DFT results

Task: estimate the PET-OMAD-S (machine-learned potential) result for NbW2Mo (space group C2/m) (C2/m order with 44% unlike pairs).
Answer: cell volume per atom 16.0 Å³ per atom

Q: What does WC give for Ca3 Pb1 (space group Pm-3m, cubic) (+2% (110) biaxial strain, out-of-plane dimension fixed)?
A: The computed band gap E_g is 0.00 eV.

Q: What does LAK give for Si2 Ti1 V1 (space group Cmmm, orthorhombic)?
A: The N(E) within ~0.2 eV of E_F is 0.568 states/eV per atom.

Experimentally, unstrained Fe2As (P4/nmm) has a volume of 13.10 Å³/atom (diffraction).
Q: What does PET-OMat-S (machine-learned potential) give for tetragonal Fe2As (space group P4/nmm) (+0.75% biaxial strain in the (001) plane)?
A: The cell volume per atom is 13.5 Å³ per atom.

Q: What does DFT-r2SCAN give for HfRhGe (space group P-62m) (+2.25% biaxial strain in the (0001) plane)?
A: The N(E) within ~0.2 eV of E_F is 0.692 states/eV per atom and the average of the two in-plane principal stresses (tension taken as positive) is 4.388 GPa.

Q: What does MACE-MPA-0 (machine-learned potential) give for O5 Ti1 W1 (space group Pmn21, orthorhombic)?
A: The Hill-averaged shear modulus G_H is 59.46 GPa, the polycrystalline Young's modulus (Hill) is 157.1 GPa, the ν (Hill average) is 0.321, the longitudinal wave velocity of the polycrystalline aggregate is 6.470 km s⁻¹, the transverse wave speed c_T in a polycrystalline solid is 3.321 km s⁻¹ and the Debye temperature derived from elastic moduli is 462.6 K.

Q: What does DFT-PBE give for N1 Nb1 Ta1 (space group Cm, monoclinic) ((001) in-plane biaxial strain of +1.6%)?
A: The N(E) within ~0.2 eV of E_F is 0.398 states/eV per atom, the E(ε) − E(0) is 9.125 meV atom⁻¹ and the average of the two in-plane principal stresses (tension taken as positive) is 6.751 GPa.

Task: estimate the PBE+D3(BJ) result for TaWS2Se2 (space group P-6m2).
Answer: N(E) within ~0.2 eV of E_F 0.438 states/eV per atom